Calculated properties

r2SCAN+D3(BJ) run on MgCd2ZnSe4 (space group Pm, no. 6) (remark: doubtful: it includes the strain energy of another functional's geometry) finished: enthalpy of formation = -0.9 eV per atom
HSEsol run on ZrSi (space group F-43m) (remark: doubtful: it includes the strain energy of another functional's geometry) finished: total-energy difference E − E_Cmcm = 1537 meV per atom
HSE run on Sc5C3N (space group P63mc, no. 186), shear strain of +4.5% between the [0001] and [1-100] directions finished: computed bandgap energy = 0.6 eV
r²SCAN run on Zn2In3GaO8 (space group R-3m, no. 166) (remark: without LO-TO splitting) finished: highest phonon wavenumber at q = 0 (without LO–TO splitting) = 624 cm⁻¹
r²SCAN run on InGaY4N6 (space group Cm) finished: V/N = 16 Å3/atom
PET-OMat-S (machine-learned potential) run on TiFe4S4 (space group I4/m, no. 87) finished: V/N = 15 Å3/atom
r²SCAN run on Zr2AuC (space group R-3m, no. 166) finished: ab-plane ρ × λ = 11.00 10⁻¹⁶ Ω m², ρλ along the c-axis = 17.86 10⁻¹⁶ Ω m²
GGA-PBEsol run on L12 MnNi3 (space group Pm-3m, no. 221), +1.6% equibiaxial strain in (001) finished: V/N = 11 Å3/atom; vs expt.: unstrained MnNi3 (Pm-3m): volume = 11.60 Å³/atom (diffraction)
r²SCAN run on Sr3Ti2GeO9 (space group P-3m1, no. 164) finished: computed bandgap energy = 2.7 eV
rVV10 run on 1T-NbTe2 finished: V/N = 28 Å3/atom; vs expt.: NbTe2 (C2/m): volume = 26.20 Å³/atom (diffraction)
GGA-PBEsol run on HfZrSi (space group Ima2, no. 46) finished: V/N = 19 Å3/atom
HSE run on Mg4TaNbN6 (space group Cm, no. 8), at a pressure of 7.5 GPa finished: computed bandgap energy = 2.8 eV
evGW0@r2SCAN run on RbNaPtC2 (space group P3m1, no. 156) finished: computed minimum direct band gap = 1.136 eV
HSE run on RbNaPtF6 (space group P312) finished: computed bandgap energy = 5.2 eV
HISS run on ZnPbP2 (space group I-42d), +3% biaxial strain in the (001) plane finished: computed bandgap energy = 0.7 eV
LDA run on BaSrSi4 (space group Immm) finished: density of electronic states g(E) within roughly 0.2 eV on either side of the Fermi level = 0.506 states/eV per atom
HISS+SOC run on CsLi3Cl4 (space group Cmmm) finished: computed bandgap energy = 6.3 eV
r²SCAN run on La6Sn2ON (space group Fm-3m, no. 225) finished: density of electronic states g(E) within roughly 0.4 eV on either side of the Fermi level = 0.783 states/eV per atom, frequency of the highest optical mode at Γ in the computed cell = 345.9 cm⁻¹, energy of mixing ΔE_mix (reference states: La3SnO and La3SnN, both in space group Pm-3m) = -13.47 meV per atom
PET-OMat-S (machine-learned potential) run on Rb2LiIrBr6 (space group P-3m1, no. 164), +1.2% equibiaxial strain in (11-20) finished: ΔE vs. the undeformed cell = 0.538 meV per atom, mean in-plane normal stress in the tension-positive convention = 0.213 GPa
HSE run on Ag2ZnSiTe4 (space group I-42m, no. 121) finished: crystallographic density Dx = 5.635 g/cc, average distance from each atom to its closest neighbor = 2.620 Å, unit cell dimension a = 6.102 Å, lattice constant c = 12.97 Å, average nearest-neighbor distance around Ag (CN = 4) = 2.779 Å
PBEsol+DMFT run on LaTiPt2Ge2 (space group P-3m1, no. 164) finished: maximum long-time d-shell magnetic moment in the paramagnetic phase = 0.279 μB, maximum instantaneous local moment of a d shell = 1.599 μB, quasiparticle mass renormalization = 1.152
SCAN+rVV10 run on Ag2BaSrSb2 (space group P-4m2, no. 115) finished: hole conductivity effective mass (directional harmonic mean) = 0.241 m₀
r²SCAN run on Sr2CaTe3 (space group P-3m1, no. 164) finished: crystallographic density Dx = 4.598 g/cc, average distance from each atom to its closest neighbor = 3.284 Å, unit cell dimension a = 4.669 Å, lattice constant c = 11.44 Å, mean distance d_avg of the 6 nearest atoms from the Te site = 3.303 Å
r²SCAN run on Hf3N4 (space group C2/m, no. 12) finished: softest optical mode frequency at q = 0 (negative if unstable) = 87.22 cm⁻¹, directionally averaged lattice thermal conductivity κL at 300 K = 13.89 W/m-K, Tr(κL)/3 at 300 K with zero isotopic mass variance = 13.98 W/m-K